First-principles data

Q: What does HISS give for Ga2AlNP2 (I-4m2, tetragonal)?
A: The calculated band gap is 1.90 eV.

Task: estimate the DFT-PBEsol result for an AgAsS(0 0 1) slab (Pnma, orthorhombic) (14.8 Å film).
Answer: calculated band gap 0.00 eV

Q: What does DFT-PBEsol give for a HfMn4P2(0 0 1) slab (P42/mnm, tetragonal) (9.0 Å film)?
A: The calculated band gap is 0.00 eV.

Q: What does HISS give for Ta6Mo5Co (Immm)?
A: The calculated band gap is 0.00 eV.

Q: What does PBEsol+DMFT give for Y2Co3Al (R-3m)?
A: The calculated band gap is 0.00 eV.

Task: estimate the MS-PBEl result for a Sc3As2S(0 1 0) slab (Immm, orthorhombic) (8.0 Å film).
Answer: calculated band gap 0.00 eV

Q: What does DFT-HSE06 give for an Au2Ga2Sb(0001) slab (P63/mmc, hexagonal) (19.2 Å film)?
A: The calculated band gap is 0.00 eV.

Q: What does DFT-r2SCAN give for YbNi2Si2 (I4/mmm)?
A: The calculated band gap is 0.00 eV.

Task: estimate the DFT-r2SCAN result for Ti2NbZn3 (P4/mmm).
Answer: calculated band gap 0.00 eV

Q: What does BEEF-vdW give for In6PSb5 (Pmm2, orthorhombic)?
A: The calculated band gap is 0.00 eV.

Task: estimate the DFT-r2SCAN result for a TaNb2Co9(0001) slab (R-3m, rhombohedral) (12.3 Å film).
Answer: calculated band gap 0.00 eV

Task: estimate the GLLB-SC result for Pb2CdSSe2 (C2, monoclinic).
Answer: calculated band gap 0.86 eV

Task: estimate the rVV10 result for Cs2LiAgBr2Cl2 (Pmm2).
Answer: calculated band gap 2.36 eV

Q: What does PBEsol+DMFT give for LaCoGe2Si (Fmm2, orthorhombic)?
A: The calculated band gap is 0.00 eV.

Q: What does HISS give for In2AlNP2 (Imm2, orthorhombic)?
A: The calculated band gap is 1.05 eV.

Task: estimate the DFT-HSE06 result for a Cu4ZnAl(0 1 0) slab (C2/m, monoclinic) (5.2 Å film).
Answer: calculated band gap 0.00 eV

Q: What does HISS give for a Ti5Ru4Al(1 0 1) slab (P4/mmm, tetragonal) (12.0 Å film)?
A: The calculated band gap is 0.00 eV.

Task: estimate the DFT-HSE06 result for a TaCu5(1 0 1) slab (P4/mmm, tetragonal) (5.2 Å film).
Answer: calculated band gap 0.00 eV

Q: What does r2SCAN+rVV10 give for 2H-CdI2 (P-3m1, trigonal)?
A: The calculated band gap is 2.73 eV.
Experiment gives it a band gap of 3.48 eV (an indirect gap, at 77 K, by optical absorption, on a single crystal).

Q: What does DFT-HSE06 give for BaSrIrGa (R3m)?
A: The calculated band gap is 0.00 eV.

Task: estimate the DFT-HSE06 result for a Gd2SCl4(0 0 1) slab (C2/c, monoclinic) (3.4 Å film).
Answer: calculated band gap 3.46 eV

Task: estimate the DFT-HSE06 result for ordered Pt3Si0.5Ge0.5 (I-42m, tetragonal).
Answer: calculated band gap 0.00 eV

Q: What does DFT-r2SCAN give for a CoPt4Pd(1 1 0) slab (P4/mmm, tetragonal) (5.8 Å film)?
A: The calculated band gap is 0.00 eV.

Q: What does DFT-HSE06 give for the (10-10) surface of Rh3Sn (P63/mmc) (9.6 Å film)?
A: The calculated band gap is 0.00 eV.

Task: estimate the HISS result for the (101) surface of HfTa5Mo4 (P4/mmm) (12.6 Å film).
Answer: calculated band gap 0.00 eV

Task: estimate the DFT-HSE06 result for Hf2NiSi2 (C2/m, monoclinic).
Answer: calculated band gap 0.00 eV

Q: What does DFT-HSE06 give for NiAs-type BaO (P63/mmc)?
A: The calculated band gap is 3.83 eV.
Experimentally, BaO (Fm-3m) has a band gap of 4.2 eV (single crystal).

Task: estimate the DFT-PBEsol result for the (11-20) surface of SrPdGa2 (R-3m) (6.5 Å film).
Answer: calculated band gap 0.00 eV

Task: estimate the HLE16 result for LiAgC2 (P-6m2).
Answer: calculated band gap 2.98 eV

Q: What does DFT-PBEsol give for a CaRhGa3(1 0 0) slab (I4mm, tetragonal) (8.4 Å film)?
A: The calculated band gap is 0.00 eV.

Q: What does DFT-HSE06 give for SrHN (Cmcm, orthorhombic)?
A: The calculated band gap is 2.36 eV.

Task: estimate the DFT-HSE06 result for a sheet of GeO (Pmn21) (4 layers).
Answer: calculated band gap 2.00 eV